Calculated properties

| Crystal | Space group | Theory | Result | observed |
|---|---|---|---|---|
| stishovite (SiO₂) | - | DFT (PBEsol) | theoretical electronic band gap 5.37 eV | optical gap = 8.75 eV (single crystal, 290 K, optical absorption threshold) |
| NbTaTi₆Si₈ | #65 | PET-OMAD-S (machine-learned potential) | ΔE_f -0.55 eV/atom | - |